alpha-strontium cyanamide
functional: DFT (r2SCAN)
formation energy: -0.98 eV per atom
experimental value: SrCN2 (phase not stated): formation enthalpy -72.5 kcal/mol (298 K)

trigonal CaNb2O6 (calcium metaniobate) in P-31m, trigonal
functional: DFT (r2SCAN)
formation energy: -3.08 eV per atom
experimental value: CaNb2O6 (Pbcn): formation enthalpy -2675.2 kJ/mol, or -3.0807 eV/atom (298 K)

β-LFP
functional: r2SCAN+U
formation energy: -2.35 eV per atom
experimental value: LiFePO4 (Pnma): formation enthalpy -1616 kJ/mol (high-temperature drop calorimetry)

rhombohedral Sc2GeSe in R-3m, rhombohedral
functional: DFT (r2SCAN)
formation energy: -1.42 eV per atom

orthorhombic MnSrO2I in Cmcm, orthorhombic
functional: r2SCAN+U
formation energy: -2.31 eV per atom

hexagonal GaCoLa3S7 in P63, hexagonal
functional: DFT (r2SCAN)
formation energy: -1.84 eV per atom

triclinic AlCoAg2F7 in P-1, triclinic
functional: r2SCAN+U
formation energy: -2.50 eV per atom

PtP2S6 in C2
functional: r2SCAN+rVV10
formation energy: -0.30 eV per atom

BaMn2O3 in Immm
functional: r2SCAN+U
formation energy: -2.31 eV per atom

CaTi2O4-type magnesium chromite
functional: r2SCAN+U
formation energy: -2.52 eV per atom
experimental value: MgCr2O4 (Fd-3m): formation enthalpy -426.3 kcal/mol (298 K)

trigonal Zn2CaN2 in P-3m1, trigonal
functional: DFT (r2SCAN)
formation energy: -0.55 eV per atom

monoclinic BiNdBa2O6 in C2/m, monoclinic
functional: DFT (r2SCAN)
formation energy: -2.59 eV per atom